Computed values

CsCl-type AgCd by SCAN → V/N 18 Å^3/atom [observed: volume 18.46 Å³/atom (diffraction)]
PtZnGa2 (P-3m1) by PET-OMAD-S (machine-learned potential) → V/N 17 Å^3/atom
In6AlAs3Sb4 (Cm), at a pressure of 0.5 GPa by DFT-PBEsol → V/N 31 Å^3/atom
NaAuSe (P4/nmm) by r2SCAN+rVV10 → V/N 21 Å^3/atom